Simulation summary

orthorhombic gold indium antimonide (Au6InSb) (Pmm2, No. 25) was studied in DFT (LDA) (remark: doubtful: it includes the strain energy of another functional's geometry), where its enthalpy of formation equals -0.03 eV/atom.
Within rev-vdW-DF2, orthorhombic AlBN2 (Pmm2, No. 25) (at a pressure of 6 GPa) is found to have a calculated minimum vertical band gap of 2.914 eV.
Zn2SnGeO6 (R3) was studied in DFT (r2SCAN), where its unit cell dimension a equals 5.153 angstrom, its lattice parameter c equals 13.57 angstrom, its D_calc equals 6.671 g/cm^3 and its average nearest-neighbor distance ⟨dNN⟩ equals 1.939 angstrom.
Within DFT (r2SCAN), monoclinic molybdenum niobium arsenide (MoNbAs3) (C2/m, No. 12) is found to have a calculated VBM–CBM gap of 0.00 eV.
cubic silver rhenium chloride (Ag2ReCl6) (Fm-3m, No. 225) was studied in MVS, where its hole effective mass (harmonic mean over directions) equals 1.412 mₑ, its max. atomic spin moment ms equals 2.368 Bohr magnetons and its optical transition energy (median) equals 7.968 eV.
Within DFT (r2SCAN), rhombohedral hafnium niobium tungsten carbide (Hf2Nb2WC5) (R3m, No. 160) (+1.6% biaxial strain parallel to (0001)) is found to have a strain perpendicular to the (0001) plane of -0.965 %.
Within DFT-PBEsol, Li2HgSiSe4 (I-42m) is found to have a wavenumber of the lowest-lying optical phonon at the Brillouin zone centre (negative if imaginary) of 39.08 1/cm, a mean high-frequency relative permittivity of 6.960 and a direction-averaged n(0) of 2.638.
CuCoSe2 (P-4m2) was studied in hybrid DFT (HSE06) (remark: not the ground state), where its magnetization M equals 0.67 μ_B/atom.
Within rVV10, monoclinic C28H22O2S4 (P21/c, No. 14) (at a pressure of 2 GPa) is found to have a wavenumber of the lowest-lying optical phonon at the Brillouin zone centre (negative if imaginary) of 15.00 1/cm.
Within DFT-PBEsol, AgGaClBr3 (P1) is found to have a Debye characteristic temperature from elastic data of 99.12 K.
Within LDA+SOC, trigonal strontium iridium oxide (Sr6IrO) (P-31m, No. 162) (+1.6% [0001] uniaxial strain, lateral dimensions fixed) is found to have a DOS near EF (about ±0.2 eV) of 0.664 states/eV per atom, a strain energy per atom of 1.894 meV/atom and a uniaxial stress (tension positive) of 1.021 GPa.
Within DFT-PBEsol, orthorhombic Cs2CuMnI5Cl (Fmm2, No. 42) (FM configuration) is found to have a unit cell dimension a of 11.02 angstrom, a lattice parameter b of 11.40 angstrom, a lattice parameter c of 11.37 angstrom, a D_calc of 4.901 g/cm^3 and an average nearest-neighbor distance ⟨dNN⟩ of 2.774 angstrom.
Within r2SCAN+rVV10, monoclinic manganese platinum sulfide (MnPtS4) (C2/m, No. 12) is found to have a mean atomic volume of 18.8 Å³ per atom.
orthorhombic ordered InP0.4Sb0.6 (Immm, No. 71) was studied in optB88-vdW, where its DOS near EF (about ±0.2 eV) equals 0.564 states/eV per atom.
Within DFT (r2SCAN), tetragonal ruthenium silicide (RuSi2) (P4/mmm, No. 123) is found to have a DOS near EF (about ±0.2 eV) of 0.259 states/eV per atom, a mean carrier speed at the Fermi energy of 4.378 10⁵ m/s, a shear modulus (VRH average) of 111.7 GPa, a polycrystalline Young's modulus (Hill) of 280.0 GPa, an elastic stiffness constant C11 of 347.7 GPa and an elastic stiffness constant C12 of 78.61 GPa.
Within PET-MAD-S 1.6 (machine-learned potential), cubic scandium mercury antimonide (Sc2Hg3Sb4) (P-43m, No. 215) is found to have a mean atomic volume of 32.4 Å³ per atom.
monoclinic intermetallic FePd4Pt4 (C2/m, No. 12) was studied in DFT-PBEsol, where its magnetization M equals 0.53 μ_B/atom.
rhombohedral KTlInTiCl6 (R3, No. 146) (-1% biaxial strain parallel to (11-20)) was studied in hybrid DFT (HSE06), where its max. atomic spin moment ms equals 0.877 Bohr magnetons, its strain energy per atom equals -0.320 meV/atom and its mean biaxial stress (tension positive) equals -0.221 GPa.
In experiments on unstrained BaFeO3 (cubic perovskite, Pm-3m), the saturation moment per atom is 0.7 μB (powder, in a saturating field, magnetisation). Within DFT-PBEsol, cubic BaFeO3 (Pm-3m) (+2.4% uniaxial strain along [111]) is found to have a magnetization M of 0.70 μ_B/atom.
cubic PbTiO3 (Pm-3m, No. 221) was studied in MN15-L, where its hole effective mass (harmonic mean over directions) equals 0.440 mₑ and its optical transition energy (median) equals 6.199 eV.
hexagonal ordered La3In0.5Ga0.5 (P-6m2, No. 187) (at a pressure of 3 GPa) was studied in DFT (r2SCAN), where its change in cell volume equals -6.410 %.
Within GW (G0W0 from PBE), tetragonal intermetallic K2Ga3 (I4/mmm, No. 139) is found to have a calculated VBM–CBM gap of 0.76 eV.
Within HSE06+D3(BJ), trigonal NbPtSSe3 (P3m1, No. 156) is found to have a DOS near EF (about ±0.2 eV) of 0.348 states/eV per atom.
Within DFT-PBEsol, monoclinic BiSbSi2O7 (C2, No. 5) is found to have an onset of the high-absorption region (α ≥ 10/μm) of 3.744 eV, a power reflection coefficient at 589 nm of 15.02 %, a n at 589 nm of 2.265, an extinction coefficient k at 589 nm of 0.004, a n at 193 nm of 2.075 and an extinction coefficient k at 193 nm of 1.275.
In the lab, Al2Si2O7 (phase not stated) shows a formation enthalpy of -767.5 kcal/mol (298 K). monoclinic Al2Si2O7 (P21/c, No. 14) was studied in MACE-MPA-0 (machine-learned potential), where its enthalpy of formation equals -3.03 eV/atom.
Within LAK, hexagonal intermetallic Mg4IrPtAl2 (P-6m2, No. 187) is found to have a mean atomic volume of 17.7 Å³ per atom.
Within PBE0, trigonal ordered Sn2PbS0.5Te2.5 (P3m1, No. 156) is found to have a calculated minimum vertical band gap of 0.982 eV.
La3RuSn (Fmmm) (on the lattice of La3RuGa) was studied in DFT-PBEsol, where its DOS near EF (about ±0.2 eV) equals 0.934 states/eV per atom.
Within EAM (force field), tetragonal intermetallic Pd6NiAg (P4/mmm, No. 123) (+1% [001] uniaxial strain, lateral dimensions fixed) is found to have a strain energy per atom of 0.926 meV/atom and a uniaxial stress (tension positive) of 2.006 GPa.
Within GW (G0W0 from r2SCAN), monoclinic Y2InGaAl3Sb7 (Cm, No. 8) (remark: doubtful) is found to have a calculated VBM–CBM gap of 0.29 eV.
Pt2Cu3 (I4/mmm) was studied in hybrid DFT (HSE06), where its calculated VBM–CBM gap equals 0.00 eV.
Within DFT-PBEsol, tetragonal intermetallic PtRu8 (I4/mmm, No. 139) (using the PtNi8 cell parameters) is found to have a power reflection coefficient at 589 nm of 76.25 %, a n at 589 nm of 3.373, an extinction coefficient k at 589 nm of 6.139, a n at 193 nm of 0.594 and an extinction coefficient k at 193 nm of 3.020.